Crystal; Space group; System; Theory; Remark; Result; experiment
cubic SrF2; Fm-3m; -; PBE+D3; of the electrons alone, at long wavelengths; "refractive index 1.50; double refraction 0.000"; refractive index 1.438 (single crystal, at 589 nm, undoped, refractometer)
tetragonal barium molybdate; -; -; r2SCANh; of the electrons alone, at long wavelengths; "refractive index 1.81; double refraction 0.00656"; -
1T-tin disulfide; -; -; revPBE; "it relaxed far from the starting structure; of the electrons alone, at long wavelengths"; "refractive index 2.17; double refraction 0.936"; refractive index 2.85 (at 589 nm, middle principal value), size of the birefringence 0.69 (CdI2 type, single crystal, at 690 nm)
scheelite-type lead molybdate; -; -; revPBE; of the electrons alone, at long wavelengths; "refractive index 2.20; double refraction 0.0882"; refractive index 2.39 (at 633 nm), size of the birefringence 0.121 (wulfenite, at 589 nm, uniaxial negative)
calcium metatantalate; #62; structure from r2SCAN relaxation; GGA-PBEsol; on the structure from r²SCAN, of the electrons alone, at long wavelengths; "refractive index 2.23; double refraction 0.210"; -
orthorhombic copper germanate; -; -; revPBE+D3; of the electrons alone, at long wavelengths; "refractive index 2.37; double refraction 0.666"; -
barium manganite; #186; -; GGA-PBEsol; of the electrons alone, at long wavelengths; "refractive index 2.48; double refraction 0.883"; -
cubic diamond (carbon); -; -; BLYP; of the electrons alone, at long wavelengths; "refractive index 2.40; double refraction 0.000"; "refractive index 2.4172 (diamond, yellow light); C (graphite, P63/mmc): size of the birefringence 0.5 (single crystal)"
tetragonal zirconia; -; -; LDA; of the electrons alone, at long wavelengths; "refractive index 2.37; double refraction 0.110"; "ZrO2 (phase not stated): size of the birefringence 0.07; ZrO2 (tetragonal, P42/nmc): refractive index 2.05 (film, visible region, approximate)"
rock-salt sodium chloride; -; -; HSE06; of the electrons alone, at long wavelengths; "refractive index 1.54; double refraction 0.000"; refractive index 1.544 (halite, cubic, at 589 nm)
antifluorite magnesium germanide; -; -; HSEsol; of the electrons alone, at long wavelengths; "refractive index 3.65; double refraction 0.000"; refractive index 3.73
wurtzite cadmium sulfide; -; -; revPBE+D3; of the electrons alone, at long wavelengths; "refractive index 2.41; double refraction 0.0196"; refractive index 2.32, size of the birefringence 0.018 (single crystal, at 650 nm)
rock-salt lithium hydride; -; at the r2SCAN+rVV10 geometry; r²SCAN; of the electrons alone, at long wavelengths; "refractive index 1.97; double refraction 0.000"; refractive index 1.9847 (at 589.2 nm, 298 K, prism refraction)
cubic strontium titanate; -; -; revPBE; of the electrons alone, at long wavelengths; "refractive index 2.51; double refraction 0.000"; "refractive index 2.49 (average index, visible); SrTiO3 (phase not stated): size of the birefringence 0.001 (single crystal, 99% 18O-substituted, ferroelectric, approximate low-temperature maximum, zero field, rotating analyzer)"
Be₃Al₂Si₆O₁₈ beryl; -; structure from r2SCAN relaxation; GGA-PBEsol; on the structure from r²SCAN, of the electrons alone, at long wavelengths; "refractive index 1.60; double refraction 0.00286"; refractive index 1.58 (beryl, at 589.3 nm, emerald), size of the birefringence 0.006 (beryl, aquamarine and emerald)
delafossite CuAlO2; R-3m; -; r²SCAN; of the electrons alone, at long wavelengths; "refractive index 2.29; double refraction 0.358"; -
rock-salt CaO; Fm-3m; -; BLYP; of the electrons alone, at long wavelengths; "refractive index 1.92; double refraction 0.000"; refractive index 1.838 (cubic, at 589 nm, 298 K)
LiBa₄Ta₃O₁₂; #186; -; HSE06; of the electrons alone, at long wavelengths; "refractive index 2.03; double refraction 0.0587"; -
monoclinic gallium oxide; -; -; revPBE; of the electrons alone, at long wavelengths; "refractive index 2.06; double refraction 0.0333"; refractive index 1.92 (at 589 nm)
lithium metagermanate; #36; -; GGA-PBE; of the electrons alone, at long wavelengths; "refractive index 1.74; double refraction 0.0479"; refractive index 1.7 (at 589 nm)
silver molybdate; #227; -; GGA-PBE; of the electrons alone, at long wavelengths; "refractive index 2.25; double refraction 0.000"; -
rock-salt strontium selenide; #225; at the r2SCAN+rVV10 geometry; r2SCAN+rVV10 with independent particles and r2SCAN+rVV10's gap, at 589 nm; -; "refractive index 2.38; double refraction 0.000"; refractive index 2.22 (at 589 nm)
β-GaS; P63/mmc; on the r2SCAN+rVV10 structure; r2SCAN+rVV10 with independent particles and r2SCAN+rVV10's gap, at 589 nm; -; "refractive index 2.77; double refraction 0.0193"; refractive index 2.715 (at 633 nm)
zinc-blende AlAs; F-43m; -; r²SCAN; of the electrons alone, at long wavelengths; refractive index 2.85; refractive index 3 (zincblende, at 900 nm, approximate)
double perovskite Ca₂AlNbO₆; -; -; HSE06; of the electrons alone, at long wavelengths; "refractive index 2.00; double refraction 0.0128"; -
scheelite-type lithium gadolinium fluoride; -; structure from r2SCAN relaxation; HSE06; on the structure from r²SCAN, of the electrons alone, at long wavelengths; "refractive index 1.49; double refraction 0.0340"; -
chalcopyrite AgGaS2; I-42d; -; r²SCAN; of the electrons alone, at long wavelengths; "refractive index 2.49; double refraction 0.0568"; refractive index 2.4 (chalcopyrite, mid-infrared), size of the birefringence 0.053 (single crystal, negative uniaxial)
Ba₂YbTaO₆; #225; -; HSE06; of the electrons alone, at long wavelengths; "refractive index 2.03; double refraction 0.000"; -
double perovskite lanthanum magnesium titanate; -; -; PBE+D3; of the electrons alone, at long wavelengths; "refractive index 2.28; double refraction 0.0339"; -
zinc-blende InAs; F-43m; -; HSEsol; of the electrons alone, at long wavelengths; "refractive index 3.48; double refraction 0.000"; refractive index 3.44 (high-frequency optical limit)
BaTe₄O₉; #15; -; B3LYP; of the electrons alone, at long wavelengths; "refractive index 1.91; double refraction 0.195"; -
Sr(NO3)2; Pa-3; -; PBE0; of the electrons alone, at long wavelengths; "refractive index 1.53; double refraction 0.000"; refractive index 1.567 (at 589.3 nm, 293 K)